Computed values

Formula; Symmetry; Case; experiment; Functional; Calculated smallest direct gap [eV]
ZrPtSi; F4̄3m, cubic; -; -; GW (G₀W₀@LDA); 2.494
yttrium niobate; P4̄m2, tetragonal; -; YNbO4 (C2/c): optical gap = 4.4 eV (luminescence excitation spectrum); GW (G₀W₀@PBE); 3.113
cubic CsSnBr3; Pm-3m; -; -; HSE06; 0.928
lead zirconate; Amm2, orthorhombic; -1.5% uniaxial strain along [010]; -; GLLB-SC; 5.000
boron nitride; F4̄3m, cubic; at 4.5 GPa; BN (hexagonal layered, P63/mmc): smallest direct gap = 6.36 eV (film, 300 K, photocurrent excitation spectroscopy); PBE0; 11.36
ZnCdHfGeO₆; R3, rhombohedral; +0.75% biaxial strain in the (0001) plane; -; PBEsol; 2.204
wurtzite aluminum antimonide; -; +1.5% shear strain between [11-20] and [0001]; unstrained AlSb (phase not stated): smallest direct gap = 2.3 eV (298 K, at zone centre); PBEsol; 0.954
Ga3AlAs4; R3m; +3% uniaxial strain along [1-100]; Ga0.75Al0.25As (alloy, F-43m): band gap = 1.81 eV (film, 300 K, direct, reflectivity); PBE; 0.425
Mg2ZnO3; P-3m1; +1% uniaxial strain along [0001]; -; GW (G₀W₀@PBE); 4.859
ordered Hf₀.₅Zr₀.₅O₂; Cmmm, orthorhombic; +3% uniaxial strain along [001], other dimensions held; -; rev-vdW-DF2; 3.499
cubic perovskite lead metastannate; -; at 9 GPa; PbSnO3 (Fd-3m) at ambient pressure: band gap = 2.8 eV (powder, UV-vis diffuse reflectance); PBE; 2.962
ordered InAl₀.₅Ga₀.₅O₃; R3, rhombohedral; +2.4% biaxial strain in the (0001) plane; -; GLLB-SC; 3.661
ordered CdGe₀.₅Si₀.₅N₂; Pc, monoclinic; -; -; HSE06@PBE; 2.642
titanium orthosilicate; I4₁md, tetragonal; -; -; r2SCAN0; 4.490
InSbSe₂Te; R3m, rhombohedral; +2% biaxial strain in the (0001) plane; -; PBEsol+D3; 0.325
columbite titanium dioxide; -; -0.5% uniaxial strain along [001]; unstrained TiO2 (anatase, I41/amd): smallest direct gap = 3.5 eV; LDA; 2.667
Cd₂ZnCl₆; -; sheet; -; HSE06; 5.819
ordered In₀.₅Al₀.₅P₀.₅As₀.₅; Pmm2, orthorhombic; -; -; PW91; 0.895
In₂GaP₂As; Imm2, orthorhombic; -; -; PBEsol+D3; 0.611
ordered SnSe₀.₂₅Te₀.₇₅; R3̄m, rhombohedral; -; -; PBEsol0; 0.242
wurtzite lithium iodide; -; -; LiI (P63mc): optical gap = 6.12 eV (film, exciton spectrum); PBEsol; 4.313
ordered BaZr₀.₅Ti₀.₅O₃; P4mm, tetragonal; -3% biaxial strain in the (110) plane; -; HSEsol; 4.082
InGa2As3; Imm2; at 1 GPa; -; LDA; 0.156
Cs₂PdC₂; P3̄m1, trigonal; -; -; r²SCAN; 1.948